First-principles data

Q: What does HSE06 give for a neutral Ca vacancy (V(Ca)) in CaCs2Se2 (space group No. 15) (30-atom cell)?
A: The calculated largest energy gap near the Fermi level is 3.071 eV, the calculated occupied-unoccupied gap is 0.035 eV and the largest local spin magnetic moment μ_spin is 0.367 μ_B.

Task: estimate the LAK result for MgHgTe2 (space group P3m1).
Answer: calculated largest energy gap near the Fermi level 0.626 eV and calculated occupied-unoccupied gap 0.626 eV

Q: What does DD-PBE0 give for As substituting for Si in Mg2SiO4 (space group P-3m1) (1 in 6) (remark: doubtful)?
A: The calculated largest energy gap near the Fermi level is 3.572 eV.
Measurements on undoped Mg2SiO4 (forsterite, Pnma) find a band gap of 8.7 eV (300 K, normal-incidence specular reflectance).

Q: What does HISS give for a neutral Cl vacancy (V(Cl)) (next to 1 Yb) in YbCs2Cl4 (space group No. 139) (35-atom cell) (remark: doubtful)?
A: The calculated largest energy gap near the Fermi level is 1.932 eV.

Task: estimate the HSE06 result for Rb2P3 (space group No. 69).
Answer: calculated largest energy gap near the Fermi level 1.397 eV and calculated occupied-unoccupied gap 1.397 eV

Task: estimate the r²SCANh result for Sc-site Zr (Zr(Sc)) in VSc3O6 (space group No. 148) (8.33% Zr) (remark: doubtful).
Answer: calculated largest energy gap near the Fermi level 0.837 eV

Q: What does PBE0 give for a neutral S vacancy (V(S)) in braggite (Pt3PdS4) (32-atom cell)?
A: The calculated largest energy gap near the Fermi level is 1.333 eV and the calculated occupied-unoccupied gap is 1.333 eV.

Task: estimate the DD-PBE0 result for V2O5 (space group No. 2).
Answer: calculated largest energy gap near the Fermi level 3.507 eV and calculated occupied-unoccupied gap 3.507 eV
Measurements on V2O5 (Pmmn) find a band gap of 2.3 eV.

Task: estimate the HSE03 result for Cu substituting for Li (site 2 of 2) in hexagonal LiO (space group P63/mmc) (25% Cu).
Answer: calculated largest energy gap near the Fermi level 2.554 eV, calculated occupied-unoccupied gap 0.581 eV, net spin magnetization integrated over the cell 2 μ_B and largest local spin magnetic moment μ_spin 0.829 μ_B
As measured, undoped LiO (P63/mmc) has an optical gap of 3.0 eV (powder, 295 K, UV/Vis diffuse reflectance).

Task: estimate the DD-r²SCANH result for Se-site Sb (Sb(Se)) in Sr5Se4Te (space group No. 87) (1 in 16) (remark: doubtful).
Answer: calculated largest energy gap near the Fermi level 1.598 eV

Q: What does B3LYP give for a neutral P-on-In antisite (P(In)) in Ga2InP2Sb (space group No. 8) (36-atom cell)?
A: The calculated largest energy gap near the Fermi level is 1.089 eV and the calculated occupied-unoccupied gap is 1.089 eV.

Q: What does r²SCANh give for P-site As (As(P)) in trigonal BiPO4 (1 in 6)?
A: The calculated largest energy gap near the Fermi level is 5.357 eV and the calculated occupied-unoccupied gap is 5.357 eV.
In experiments on undoped BiPO4 (phase not stated), the band gap is 3.7 eV.